Within MACE-MPA-0 (machine-learned potential), WC-type vanadium monocarbide is found to have a volume of 9.4 Å³/atom. As measured, VC (Fm-3m) has a volume of 9.14 Å³/atom (diffraction). Within r²SCAN, Ta3Ni4 (I4/mmm) (+0.8% (110) biaxial strain) is found to have a volume of 13.8 Å³/atom. Within GGA-PBEsol, TaMo3 (Immm) (uniaxial [001] strain of +1%) is found to have a volume of 15.9 Å³/atom. NbIr3 (P6_3/mmc) was studied in GGA-PBEsol, where its volume equals 14.6 Å³/atom. Experimentally, NbIr3 (Pm-3m) has a volume of 14.72 Å³/atom (diffraction). Ta5Ga6 (Cmmm) was studied in N12, where its volume equals 15.9 Å³/atom. RuGa2 (P4/mmm) was studied in vdW-DF-cx, where its volume equals 16.7 Å³/atom. Ti5Mg2 (C2/m) (uniaxial [010] strain of +2.25%) was studied in GGA-PBEsol, where its volume equals 17.6 Å³/atom. Cd2Ge3O8 (C2/m) was studied in OFR2, where its volume equals 11.4 Å³/atom. Within GAM, Cd4Hg2SeSTe4 (C222) is found to have a volume of 35.5 Å³/atom. Within PET-OMAD-S (machine-learned potential), Pb3ZnSe2Te2 (Pmm2) is found to have a volume of 29.8 Å³/atom. Within GGA-PBEsol, Ti3Mo5 (Cmmm) is found to have a volume of 15.2 Å³/atom. Hf4Zr2InBi2 (Amm2) was studied in MACE-MPA-0 (machine-learned potential), where its volume equals 23.0 Å³/atom. Within MACE-MPA-0 (machine-learned potential), Ta2TiWCo8 (P-4m2) (at 6 GPa) is found to have a volume of 12.2 Å³/atom. Nb4Ir3Rh (Pmmm) was studied in r²SCAN+rVV10, where its volume equals 15.7 Å³/atom. Within GGA-PBEsol, MgIn2Se2Te2 (C2) is found to have a volume of 31.3 Å³/atom. Sr2Co3O5 (Cmmm) was studied in r²SCAN, where its volume equals 13.2 Å³/atom. Within GGA-PBEsol, NiGe4 (P3_121) (-1% (0001) biaxial strain) is found to have a volume of 16.2 Å³/atom. LaSO (Cmce) (-2.4% (010) biaxial strain) was studied in SCAN, where its volume equals 18.8 Å³/atom. When unstrained LaSO (Cmce) is measured, the volume is 19.43 Å³/atom (diffraction). Within HSE, MgZnGa2Al2O8 (Imm2) is found to have a volume of 9.9 Å³/atom. Within r²SCAN, W2Fe6SiGe3 (I4mm) (-1.2% (001) biaxial strain) is found to have a volume of 11.6 Å³/atom. CoPd7 (Fm-3m) was studied in EAM (force field), where its volume equals 14.3 Å³/atom. Within r²SCAN, Sc2HfAs3 (I4/mmm) is found to have a volume of 20.1 Å³/atom. Within GGA-PBEsol, Li2AuSb (F-43m) (+1.5% uniaxial strain along [110]) is found to have a volume of 17.3 Å³/atom. Measurements on unstrained Li2AuSb (F-43m) find a volume of 16.71 Å³/atom (diffraction). YbPd2 (Fd-3m) was studied in r²SCAN (remark: doubtful: two programs disagree under PBEsol), where its volume equals 18.1 Å³/atom.